Simulation summary

triclinic CuAg3In2 [P1] by r2SCAN → formation energy 0.0 eV per atom
cubic MgTiPtZn [F-43m] by HSE12s (remark: without LO-TO splitting) → highest Γ-point phonon frequency 301 1/cm
triclinic GaPOSe3 [P1] by MACE-MPA-0 (machine-learned potential) → θD from elastic constants 204.4 K
monoclinic YScGe2O7 [C2], (001) plane strained biaxially by -2.4% by PBEsol → strain energy 9.103 meV per atom, average in-plane stress (tensile positive) -4.733 GPa
cubic Zn2Y [Fd-3m] by MACE-MPA-0 (machine-learned potential) → formation energy -0.4 eV per atom [experiment: Zn2Y (Imma): formation enthalpy = -143.8 kJ/mol (powder, 298 K, zinc vapour pressure by dew point)]
wurtzite ZnO [P63mc], -2% biaxial strain in the (10-10) plane by HSE06 (remark: without LO-TO splitting) → highest Γ-point phonon frequency 557 1/cm [experiment: unstrained ZnO (P63mc): highest zone-centre phonon = 551.7 cm⁻¹ (single crystal, 10 K, inelastic neutron scattering)]
hexagonal Ba2Ir [P6_3mc] by PBEsol → resistivity ρ at 300 K 66 μΩ·cm
triclinic Ag2GaBSSe3 [P1] by PBEsol → hole conductivity effective mass (directional harmonic mean) 0.704 m0, modulus of rigidity (Hill average) 23.53 GPa, Hill-averaged Young's modulus 63.09 GPa, Γ-point frequency of the computational cell's topmost phonon branch 602.4 1/cm, mixing energy relative to Ag2B2SSe3 and Ag2Ga2SSe3 in the C2 structure -1.129 meV per atom, Poisson's ratio νH in the Hill approximation 0.340
Ti2VRh9 [P-3m1] by MACE-MPA-0 (machine-learned potential) → polycrystalline transverse sound velocity 3.439 km/s, θD from elastic constants 470.6 K
tetragonal LaTaN2S [P4mm] by vdW-DF-cx → volume per atom 18 Å³ per atom
orthorhombic Ag2GeTe2O [Cmc2_1] by PBEsol → modulus of rigidity (Hill average) 15.16 GPa, Hill-averaged Young's modulus 39.53 GPa, Poisson's ratio νH in the Hill approximation 0.304, longitudinal sound velocity vl (polycrystalline) 2.958 km/s, polycrystalline transverse sound velocity 1.571 km/s, θD from elastic constants 178.2 K
Ti4Ni4In2BiSb [I-4], -1.5% biaxial strain in the (001) plane by CHGNet 0.3.0 (machine-learned potential) → strain energy 5.213 meV per atom, average in-plane stress (tensile positive) -3.124 GPa
anti-Ruddlesden-Popper Ca4Sb2O [I4/mmm] by r2SCAN (remark: without LO-TO splitting) → highest Γ-point phonon frequency 343 1/cm
TiGe2 [I4/mmm] by r2SCAN → calculated band gap 0.0 eV [experiment: TiGe2 (Fddd): band gap = 0 eV (metallic, no gap)]
trigonal Rb6OPo2 [P-3m1] by PBEsol → formation energy -0.9 eV per atom
A15 Ti3Ir [Pm-3n], +2.4% biaxial strain in the (001) plane by r2SCAN → volume per atom 16 Å³ per atom [experiment: unstrained Ti3Ir (Pm-3n): volume = 15.64 Å³/atom (diffraction)]
rhombohedral MoB3 [R-3m] by LDA → formation energy -0.4 eV per atom
GaAl7N8 [Cmmm] by r2SCAN → lowest optical-branch frequency at the BZ center (negative for an imaginary mode) 190.2 1/cm, κl,avg (300 K) 34.27 W/m-K, Tr(κL)/3 at 300 K with zero isotopic mass variance 34.45 W/m-K
orthorhombic YTi3 [Cmcm] by HSE12s → calculated band gap 0.0 eV
B4PAs2Sb [Pmm2], +1% biaxial strain in the (100) plane by PBEsol+D3(BJ) → volume per atom 14 Å³ per atom
trigonal LiRhS2 [P-3m1] by r²SCAN+D3(BJ)-ATM → hole conductivity effective mass (directional harmonic mean) 1.212 m0
high-pressure clinoenstatite (MgSiO3) [C2/c], (001) plane strained biaxially by -2.25% by HSE06 → calculated minimum direct band gap 6.867 eV, strain energy 7.436 meV per atom, average in-plane stress (tensile positive) -5.554 GPa [experiment: unstrained MgSiO3 (enstatite, Pbca): band gap = 8.8 eV (300 K, normal-incidence specular reflectance)]
beta-cristobalite SiO2 [I-42d], (001) biaxial strain, ε∥ = +1.6%, ε⊥ = 0 by LDA → calculated minimum direct band gap 5.658 eV [experiment: unstrained SiO2 (P42/mnm): optical gap = 8.75 eV (single crystal, 290 K, optical absorption threshold)]
L10 AuCu [P4/mmm], +2% uniaxial deformation along [100], cell otherwise fixed by r²SCAN+SOC → D(E) averaged from about 0.2 eV below to about 0.2 eV above EF 0.279 states/eV per atom, average vF 9.775 10⁵ m/s, uniaxial stress σ (positive in tension) 3.546 GPa